First-principles data

## AsNS2F6 in C2/m, at 0.5 GPa
rVV10 results
calculated electronic band gap: 2.3 eV

## Sr3Ag2Cu2P4 in P-3m1
hybrid DFT (HSE06) results
calculated electronic band gap: 0.0 eV

## Cd3Zn2S4Se in R3m, uniaxial strain ε = -0.5% along [11-20]
hybrid DFT (HSE06) results
calculated electronic band gap: 1.7 eV

## HfTi2O in Cmmm
hybrid DFT (HSE06) results
calculated electronic band gap: 0.0 eV

## TiPdZnAl in F-43m
hybrid DFT (HSE06) results
calculated electronic band gap: 0.0 eV

## CdZn3O4 in P-43m
DFT-PBEsol results
calculated electronic band gap: 0.2 eV
measured: CdZn3O4 (alloy, P63mc): band gap 2.46 eV (film, near-band-edge luminescence)

## Al6P2AsSb3 in P3m1
hybrid DFT (HSE06) results
calculated electronic band gap: 1.0 eV

## Ag2InBO4 in I-4
hybrid DFT (HSE06) results
calculated electronic band gap: 1.4 eV

## Cu2SiTe3 in Cmc21
MGGAC results
calculated electronic band gap: 0.6 eV

## ZnCdTe2 in P-4m2, 4 + 4 superlattice
DD-r²SCANH results
calculated electronic band gap: 2.0 eV

## InBAl6N8 in P3m1
evGW0@r²SCAN results
calculated electronic band gap: 2.5 eV

## BaAgSn in P4/nmm
HSEsol results
calculated electronic band gap: 0.0 eV

## BeCu2SnSe3S in P1
PBEsol+D3(BJ) results
calculated electronic band gap: 0.2 eV

## Sc4PSe3 in Pm-3m, -2% biaxial strain in the (111) plane
HSE03 results
calculated electronic band gap: 0.0 eV

## Sr2HfSnO6 in C2/m
PBEsol0 results
calculated electronic band gap: 6.5 eV

## PbGe5SiC in Pmm2
hybrid DFT (HSE06) results
calculated electronic band gap: 0.0 eV

## Sb4O2S2TeSe in Cm, +2% uniaxial strain along [010]
HSE06+D3(BJ) results
calculated electronic band gap: 1.4 eV

## NbCu3 in P4/nmm
hybrid DFT (HSE06) results
calculated electronic band gap: 0.0 eV

## InGa3P4 in Pm
PBE0 results
calculated electronic band gap: 2.5 eV

## Cu2ZnSnSe4 in I-42m
r²SCAN+D3(BJ) results
calculated electronic band gap: 0.0 eV
measured: Cu2ZnSnSe4 (kesterite, I-4): band gap 1.0 eV (approximate value)

## InAl3SbAs3 in P3m1, (10-10) plane strained biaxially by +3%
DFT-PBEsol results
calculated electronic band gap: 0.0 eV

## In2GaAsSb2 in P-4m2, at 2 GPa
hybrid DFT (HSE06) results
calculated electronic band gap: 0.4 eV

## Ga3AlN3Sb in Cm
hybrid DFT (HSE06) results
remark: doubtful
calculated electronic band gap: 0.3 eV

## YPd2Al in P6_3/mmc
WC results
calculated electronic band gap: 0.0 eV